* Fe3Ge (space group Fm-3m), +2.4% uniaxial strain along [111]: optB88-vdW mean atomic volume 11.8 Å^3/atom; vs experiment: unstrained Fe3Ge (P63/mmc): volume 12.21 Å³/atom (diffraction)
* Cd6S5Te (space group #156): PET-OMat-S (machine-learned potential) mean atomic volume 27.7 Å^3/atom
* GaPtTa (space group #216), uniaxial strain ∥ [110]: -2%: PET-OMAD-S (machine-learned potential) mean atomic volume 17.8 Å^3/atom
* Sn2Ge3SSe4 (space group #160): PET-OMat-S (machine-learned potential) mean atomic volume 25.1 Å^3/atom
* BiTeO (space group #139): DFT-r2SCAN mean atomic volume 23.8 Å^3/atom
* Li2CdGeSe2Te2 (space group Fmm2), +2% biaxial strain in the (010) plane: DFT-PBEsol mean atomic volume 27.7 Å^3/atom
* spinel hafnium(IV) nitride: DFT-PBEsol mean atomic volume 13.0 Å^3/atom; vs experiment: Hf3N4 (I-43d): volume 10.75 Å³/atom (diffraction)
* Ca2HfS4 (space group I4/mmm): DFT-r2SCAN mean atomic volume 24.4 Å^3/atom
* B4P2AsSb (space group #115), uniaxial strain ∥ [001]: -3%: PET-MAD-S 1.6 (machine-learned potential) mean atomic volume 13.4 Å^3/atom
* GaAl3N3P (space group Cm): DFT-PBEsol mean atomic volume 12.9 Å^3/atom
* barium hexafluoronickelate(IV) (space group #166), uniaxial strain ∥ [1-100]: +1%: DFT-r2SCAN mean atomic volume 13.5 Å^3/atom
* Al2GaP3 (space group #156), at a pressure of 8 GPa: PET-OMat-S (machine-learned potential) mean atomic volume 19.2 Å^3/atom
* Hg2SnGeAsP3 (space group P1): DFT-r2SCAN mean atomic volume 24.6 Å^3/atom
* Ti2HfCN (space group #44): r²SCAN-L mean atomic volume 12.7 Å^3/atom
* YSc2InN (space group P4/mmm): DFT (LDA) mean atomic volume 18.1 Å^3/atom
* Zn2PdCa2 (space group #12): HISS mean atomic volume 22.6 Å^3/atom